Computed values

fluorite-type Ga2Pt
functional: WC
average DOS within approximately ±0.2 eV of the Fermi level: 0.432 states/eV per atom
Fermi-surface average of vF: 9.601 10⁵ m/s

AuInMnZr [P4mm], +3% (110) biaxial strain
functional: PBE
calculated E_gap: 0.00 eV

cubic NZr
functional: revPBE
volume per atom: 12.2 A^3/atom
lab value: volume = 11.99 Å³/atom (diffraction)

BN [F-43m], at 4.5 GPa
functional: PBE0@PBE
calculated E_gap: 6.51 eV
lab value: BN (cubic, F-43m) at ambient pressure: band gap = 6.0 eV

GeIrNi3Si3 [Pm], +0.75% (001) biaxial strain
functional: PBEsol
first-shell Ge bond distance (max.): 2.772 Å
lattice strain Δd/d0 of the (001) planes: -0.760 %

LiInTe2 [R3m]
functional: MACE-MPA-0 (machine-learned potential)
GH: 9.81 GPa
Hill-averaged Young's modulus: 25.69 GPa
elastic stiffness constant C11: 43.60 GPa
elastic stiffness constant C12: 22.10 GPa
elastic stiffness constant C13: 11.09 GPa
elastic stiffness constant C33: 32.50 GPa

Fe2LaO6Ru [R3]
functional: PET-OMat-S (machine-learned potential)
GH: 49.43 GPa
Hill-averaged Young's modulus: 132.9 GPa
elastic stiffness constant C11: 243.8 GPa
elastic stiffness constant C12: 128.4 GPa
elastic stiffness constant C13: 102.5 GPa
elastic stiffness constant C33: 165.4 GPa

As3In5P2 [Cm]
functional: GFN1-xTB (tight binding)
lowest optical phonon frequency at Γ (imaginary shown as negative): 24.72 1/cm